Q: What does BEEF-vdW give for MgSc2In [P4/mmm] (remark: without LO-TO splitting)?
A: The top zone-centre optical mode is 254 cm-1.

Task: estimate the HSE06 hybrid DFT result for CdHg2Zn2Te5 [I-4m2] (remark: without LO-TO splitting).
Answer: top zone-centre optical mode 179 cm-1

Task: estimate the PET-OMat-S (machine-learned potential) result for orthorhombic ordered MgS0.2Se0.8 [#71] (remark: without LO-TO splitting).
Answer: top zone-centre optical mode 305 cm-1

Task: estimate the r2SCAN meta-GGA result for orthorhombic ordered In0.2Ga0.8N [#44] (remark: without LO-TO splitting).
Answer: top zone-centre optical mode 690 cm-1

Q: What does r2SCAN meta-GGA give for tetragonal ordered Mg0.5Zn0.5Lu [#123] (remark: without LO-TO splitting)?
A: The top zone-centre optical mode is 229 cm-1.

Q: What does DFT-LDA give for TlSe-type In0.5Ga0.5Te (at 1 GPa) (remark: without LO-TO splitting)?
A: The top zone-centre optical mode is 226 cm-1.

Q: What does DFT (PBEsol) give for tetragonal LiLa2AuO2Te2 [#115] (+1.5% biaxial strain in the (001) plane) (remark: without LO-TO splitting)?
A: The top zone-centre optical mode is 392 cm-1.

Q: What does DFT (PBEsol) give for orthorhombic Pt3Ag [#65] (remark: without LO-TO splitting)?
A: The top zone-centre optical mode is 216 cm-1.

Q: What does rVV10 give for monoclinic Cd3Zn3Te5Se [#8] (on the lattice of Pb3Zn3Te5Se) (remark: without LO-TO splitting)?
A: The top zone-centre optical mode is 231 cm-1.

Q: What does PET-OMat-S (machine-learned potential) give for trigonal RuW2AlN4 [#156] (remark: without LO-TO splitting)?
A: The top zone-centre optical mode is 832 cm-1.

Task: estimate the r2SCAN meta-GGA result for tetragonal GeSe2 [#122] (+3% biaxial strain in the (110) plane, other dimensions held) (remark: without LO-TO splitting).
Answer: top zone-centre optical mode 286 cm-1

Task: estimate the SevenNet-0 (machine-learned potential) result for monoclinic ordered PbSe0.8Te0.2 [#12] (+1.5% uniaxial strain along [001]) (remark: without LO-TO splitting).
Answer: top zone-centre optical mode 120 cm-1

Task: estimate the DFT (PBEsol) result for cubic Ta3Mo5 [#229] (remark: without LO-TO splitting).
Answer: top zone-centre optical mode 250 cm-1

Task: estimate the r2SCAN+D3(BJ) result for monoclinic MgV2Br6 [#12] (remark: not the ground state; without LO-TO splitting).
Answer: top zone-centre optical mode 282 cm-1

Q: What does HSE06 hybrid DFT give for trigonal CdGe3C2 [#156] (at 5 GPa) (remark: without LO-TO splitting)?
A: The top zone-centre optical mode is 841 cm-1.

Q: What does HSE06 hybrid DFT give for orthorhombic Zn4SSe2Te [#65] (remark: without LO-TO splitting)?
A: The top zone-centre optical mode is 209 cm-1.

Q: What does DFT (PBEsol) give for trigonal Ga3Al3P4As2 [#156] (remark: without LO-TO splitting)?
A: The top zone-centre optical mode is 457 cm-1.

Q: What does PET-OMat-S (machine-learned potential) give for NaNiO2 [P21/c] (remark: without LO-TO splitting)?
A: The top zone-centre optical mode is 550 cm-1.

Q: What does rVV10 give for trigonal TaMoSe2Te2 [#156] (-1.6% biaxial strain in the (0001) plane) (remark: without LO-TO splitting)?
A: The top zone-centre optical mode is 297 cm-1.

Q: What does HSE06 hybrid DFT give for cubic WRu2Zn [#225] (at 2.5 GPa) (remark: without LO-TO splitting)?
A: The top zone-centre optical mode is 264 cm-1.

Task: estimate the r2SCAN meta-GGA result for orthorhombic Ba2HfTiRh2P4 [#21] (remark: without LO-TO splitting).
Answer: top zone-centre optical mode 361 cm-1

Task: estimate the EAM (force field) result for tetragonal TaPd [#129] (+3% biaxial strain in the (001) plane) (remark: without LO-TO splitting).
Answer: top zone-centre optical mode 159 cm-1

Experiment gives BaTi2O5 (C2) a highest zone-centre phonon of 881.5 cm⁻¹ (confocal Raman).
Q: What does DFT (PBEsol) give for monoclinic BaTi2O5 [#5] (remark: without LO-TO splitting)?
A: The top zone-centre optical mode is 867 cm-1.

Q: What does PET-OMAD-S (machine-learned potential) give for hexagonal close-packed Al (+2.4% shear strain between [1-100] and [0001]) (remark: without LO-TO splitting)?
A: The top zone-centre optical mode is 308 cm-1.